- ScSr2S3F [I4mm, no. 107], under 4.5 GPa pressure: DFT-PBE unit cell dimension a 4.872 Å, c-axis length 13.53 Å, density ρ 3.469 g/cm³, mean NN distance 2.403 Å, shortest F–X distance (X in the first shell) 2.176 Å, longest F–X distance (X = first-shell neighbor) 2.398 Å
- VTaN2 [Pmm2, no. 25], -3% strain along [100], no Poisson relaxation: DFT-PBE theoretical band gap 0.00 eV
- Ti3Hg [Pm-3m]: DFT-PBE V/N 17.8 Å3/atom; vs expt.: volume = 18.07 Å³/atom (diffraction)
- Sn3Si2GeSe12 [P1, no. 1]: DFT-PBE V/N 30.5 Å3/atom
- Cd3SeTe2 [P3m1, no. 156], under uniaxial strain of +1% in the [1-100] direction: DFT-PBE theoretical Eg (direct) 0.223 eV
- zinc tin nitride [R3m, no. 160], under biaxial strain of -1% in the (0001) plane: DFT-r2SCAN unit cell dimension a 3.357 Å, c-axis length 16.53 Å, density ρ 6.549 g/cm³, mean NN distance 2.038 Å, shortest Zn–X distance (X in the first shell) 2.020 Å, longest Zn–X distance (X = first-shell neighbor) 2.106 Å
- Se2S [C2, no. 5], -3% (001) biaxial strain, out-of-plane dimension fixed: PBE+D3(BJ) lowest Γ-point phonon frequency excluding acoustic modes (imaginary reported as negative) 135.4 cm^-1
- niobium monosulfide [F-43m, no. 216]: DFT-PBEsol D(E) averaged from about 0.2 eV below to about 0.2 eV above EF 1.214 states/eV per atom, Fermi velocity averaged over the Fermi surface 3.965 10⁵ m/s, ΔE relative to P-6m2 728.7 meV/atom
- Al8As7Sb [Pm, no. 6], under uniaxial strain of +2.4% in the [010] direction: DFT-PBEsol electron effective mass m* 0.29 m0
- TiHfN2 [P4/mmm, no. 123], lattice fixed to that of HfZrN2: DFT-PBEsol D(E) averaged from about 0.2 eV below to about 0.2 eV above EF 0.457 states/eV per atom, Fermi velocity averaged over the Fermi surface 6.803 10⁵ m/s, polycrystalline shear modulus in the Voigt-Reuss-Hill approximation 137.8 GPa, E_VRH 330.6 GPa, elastic stiffness constant C11 373.6 GPa, elastic stiffness constant C12 101.9 GPa
- Co2Fe2N [P4/mmm, no. 123], under 2.5 GPa pressure: vdW-DF-C09 net spin moment 1.54 Bohr magnetons per atom
- Fe3ReGe8 [C222, no. 21]: DFT (LDA) net spin moment 0.28 Bohr magnetons per atom
- CoPb2TeO6 [Fm-3m]: DFT-r2SCAN (remark: not the ground state) ΔHf -1.24 eV atom⁻¹
- Sc2HfGeO7 [Cmc21], on the lattice of Sc2TiGeO7: DFT-PBEsol theoretical band gap 3.06 eV
- spinel silicon nitride: DFT-PBE polycrystalline shear modulus in the Voigt-Reuss-Hill approximation 248.6 GPa, E_VRH 581.6 GPa, ΔE relative to P63/m 147.2 meV/atom; vs expt.: shear modulus = 148 GPa (γ, spinel, nanoindentation), Young's modulus = 583.8 GPa (cubic spinel (gamma), ceramic, Brillouin scattering)
- ZnMg2O3 [P-3m1, no. 164], under uniaxial strain of +1% in the [0001] direction: revPBE+D3(BJ) V/N 9.6 Å3/atom
- LiSi2 [P-3m1]: DFT-PBEsol density ρ 1.942 g/cm³, mean NN distance 2.493 Å, unit cell dimension a 3.795 Å, average nearest-neighbor distance at the 6-coordinate Li site 2.812 Å
- Hf2SSe3, atomically thin sheet: SevenNet-0 (machine-learned potential) ΔHf -1.41 eV atom⁻¹
- V2ZrTaSi4 [Pmm2, no. 25]: DFT-PBEsol V/N 14.8 Å3/atom
- TiHfN [Cmmm, no. 65], under biaxial strain of +3% in the (001) plane: DFT-PBEsol longest Hf–X distance (X = first-shell neighbor) 2.262 Å, relative change in the (001) interplanar spacing -1.354 %
- ReMoS6 [P4/m, no. 83]: DFT-PBEsol B0 125 GPa
- Sn3ZnO4 [R3m]: DFT (LDA) (remark: without LO-TO splitting) top zone-centre optical mode 535 cm^-1
- Pt2PbO3 [Cmmm, no. 65], lattice fixed to that of PbPd2O3: DFT-PBEsol D(E) averaged from about 0.2 eV below to about 0.2 eV above EF 0.449 states/eV per atom
- VNb3Se8 [P3m1, no. 156]: RPBE net spin moment 0.10 Bohr magnetons per atom
- Zr3TiN4 [Pm-3m]: DFT-PBEsol Hill-averaged Poisson ratio 0.249, aggregate compressional wave velocity VP 8.414 km/s, polycrystalline shear wave velocity 4.864 km/s, θD from elastic constants 716.4 K
- α-cristobalite SiO2 [P41212], +1% biaxial strain in the (110) plane: DFT (LDA) electron effective mass m* 0.54 m0; vs expt.: SiO2 (amorphous): electron mass = 0.5 m_e (film, tunnelling effective mass, thermally grown thin oxide, Fowler-Nordheim tunnelling)
- Hf2TiS6, atomically thin sheet: PW91 CBM depth below vacuum 5.51 eV
- NbTaV2O8 [Immm, no. 71], spin-polarized, FM: LDA+U net spin moment 0.33 Bohr magnetons per atom
- AlInO3 [R3c, no. 161], under biaxial strain of +0.75% in the (0001) plane: SevenNet-0 (machine-learned potential) E_strain 1.455 meV/atom, mean biaxial stress (tension positive) 2.917 GPa
- indium [Im-3m, no. 229]: DFT-PBEsol D(E) averaged from about 0.2 eV below to about 0.2 eV above EF 0.470 states/eV per atom, Fermi velocity averaged over the Fermi surface 14.89 10⁵ m/s, elastic stiffness constant C11 41.73 GPa, elastic stiffness constant C12 44.98 GPa, elastic stiffness constant C44 10.71 GPa
- matlockite-type SrFCl [P4/nmm, no. 129]: rev-vdW-DF2 V/N 19.9 Å3/atom; vs expt.: volume = 19.74 Å³/atom (diffraction)
- Bi2P2Te3 [R-3m, no. 166]: DFT-PBEsol (remark: doubtful) D(E) averaged from about 0.2 eV below to about 0.2 eV above EF 0.157 states/eV per atom